Task: estimate the hybrid DFT (HSE06) result for a (001)-oriented slab of Al2Si2O7 (about 9 Å thick (on the ordered crystal's own axes), with Ga for the outermost Al).
Answer: computed minimum direct energy gap 5.768 eV

In the lab, InSe (P-6m2) shows an optical gap of 1.9 eV (film, 2 layers, 300 K, photoluminescence).
Q: What does DFT-LDA give for a nanosheet of ε-InSe (P-6m2, no. 187) (1 layer)?
A: The computed minimum direct energy gap is 1.536 eV.

Q: What does DFT (PBEsol) give for the (10-10) surface of In6P3SbAs2 (P31m) (6.4 Å film)?
A: The computed minimum direct energy gap is 1.229 eV.

Task: estimate the HSE06@PBE result for the (11-20) facet of GeSi3 (R3m, no. 160) (9.7 Å film, hydrogen-capped).
Answer: computed minimum direct energy gap 1.648 eV

Q: What does DFT (PBEsol) give for the (010) facet of BaGa2As2 (P2_1/c, no. 14) (4.9 Å film)?
A: The computed minimum direct energy gap is 0.606 eV.

Q: What does DFT-LDA give for a sheet of GeSb2Te4 (R3m) (1 layer)?
A: The computed minimum direct energy gap is 0.574 eV.

Experiment gives bulk MgO (Fm-3m) a band gap of 8.0 eV (probably optical gap).
Q: What does DFT (PBEsol) give for the (110) surface of MgO (Fm-3m) (10.4 Å film)?
A: The computed minimum direct energy gap is 2.123 eV.

Q: What does HSE06@PBE give for the (11-20) facet of Ga2CS (R3m, no. 160) (8.8 Å film)?
A: The computed minimum direct energy gap is 1.480 eV.